Computed values

Within HSE06+SOC, Cs2PuBrCl5 (space group Cm) is found to have a largest spin moment on one atom of 3.651 μB and a largest orbital moment on one atom, in size of 4.169 μB.
Cr4PtGaS8 (space group F-43m) was studied in HSE12s, where its largest spin moment on one atom equals 3.047 μB.
Within LDA (VWN), GdHBr2 (space group P6_3/mmc) (at the lattice parameters of ErHBr2) is found to have a largest spin moment on one atom of 6.954 μB.
MnO (manganese(II) oxide) (space group Cmc2_1) was studied in optB88-vdW+U+SOC, where its largest spin moment on one atom equals 4.451 μB and its largest orbital moment on one atom, in size equals 0.001 μB. As measured, MnO (rocksalt with rhombohedral distortion below the Neel temperature, Fm-3m) has an ordered moment of 4.892 μB (for Mn).
Fr2MnI2Cl4 (space group I4/mmm) ((001) plane strained biaxially by +1%) was studied in r2SCAN, where its largest spin moment on one atom equals 3.521 μB, its energy relative to the unstrained cell equals -12.14 meV/atom and its mean in-plane stress, positive in tension equals -0.063 GPa.
Within PBEsol, K2MoOF5 (space group I4mm) is found to have a largest spin moment on one atom of 0.503 μB.
LiCoBr4 (space group I-4) was studied in HSE06, where its largest spin moment on one atom equals 2.912 μB.
La6IrO12 (space group R-3) was studied in LDA+SOC, where its largest spin moment on one atom equals 1.180 μB and its largest orbital moment on one atom, in size equals 0.156 μB.
Within optB86b-vdW, La2Mn2O3Se2 (space group I4/mmm) is found to have a largest spin moment on one atom of 4.117 μB. In experiments on La2Mn2O3Se2 (I4/mmm), the ordered moment is 4.5 μB (tetragonal layered, for Mn, neutron powder diffraction).
Within r2SCAN+rVV10, CaMnCr4Se8 (space group F-43m) is found to have a largest spin moment on one atom of 4.472 μB.
HoCo3B2 (space group P6/mmm) (+3% uniaxial strain along [11-20]) was studied in PBEsol+SOC, where its largest spin moment on one atom equals 3.565 μB. Experiment gives unstrained HoCo3B2 (phase not stated) an ordered moment of 5.08 μB (for Ho, 4.5 K, neutron diffraction).
wolframite-type NiMoO4 (space group P2/c) (+2.4% uniaxial strain along [100]) was studied in HSEsol (remark: not the ground state), where its largest spin moment on one atom equals 1.729 μB, its energy relative to the unstrained cell equals 3.076 meV/atom and its uniaxial stress, positive in tension equals 4.080 GPa. Experiment gives unstrained NiMoO4 (C2/m) an ordered moment of 1.45 μB (for Ni, 1.5 K, neutron powder diffraction).
Within HSE06, SrMoF6 (space group I4/m) (-1% uniaxial deformation along [110]) is found to have a largest spin moment on one atom of 1.735 μB.
Within SCAN+rVV10, CuSeO3 (copper selenite) (space group P-1) (at 8 GPa) (remark: not the ground state) is found to have a largest spin moment on one atom of 0.676 μB. In experiments on CuSeO3 (monoclinic, P21/c) at ambient pressure, the ordered moment is 0.73 μB (for Cu, 1.5 K, neutron diffraction).
Within LDA, V3GaO8 (space group Cm) (-3.6% uniaxial deformation along [010]) is found to have a largest spin moment on one atom of 1.391 μB.
Within HSE06, Ni2Cl5F3 (space group Cm) (on the lattice of Pd2Cl5F3) is found to have a largest spin moment on one atom of 1.655 μB.
Within HSE06, RuAlCl6 (space group R-3m) (-2% uniaxial deformation along [0001]) (remark: not the ground state) is found to have a largest spin moment on one atom of 0.862 μB.
Within vdW-DF-C09, CuNiGe3O8 (space group Cm) ((100) plane strained biaxially by -2.25%) is found to have a largest spin moment on one atom of 1.542 μB.
Within HSE06, RbNiAsF6 (space group P3) is found to have a largest spin moment on one atom of 1.773 μB.
CaFeOTe (space group P2_1/m) was studied in r2SCAN+rVV10 (remark: doubtful: differences from other cells or methods may come from unequal k-meshes, smearings or other settings), where its largest spin moment on one atom equals 3.195 μB.
CsNa2CeCl6 (space group R3) was studied in PBE0, where its largest spin moment on one atom equals 0.981 μB.
Within r2SCAN+rVV10, CaMnBr5Cl (space group P1) is found to have a largest spin moment on one atom of 3.179 μB.
Within HSE06, NaRuF6 (space group R-3) (-0.5% biaxial strain in the (0001) plane) (remark: doubtful: it relaxed to a cell whose proportions differ from the given one's by over 8%) is found to have a largest spin moment on one atom of 1.895 μB, an energy relative to the unstrained cell of 0.018 meV/atom and a mean in-plane stress, positive in tension of -0.036 GPa.
Within r2SCAN, Cu2CoGeSe4 (space group I-42m) is found to have a largest spin moment on one atom of 2.111 μB.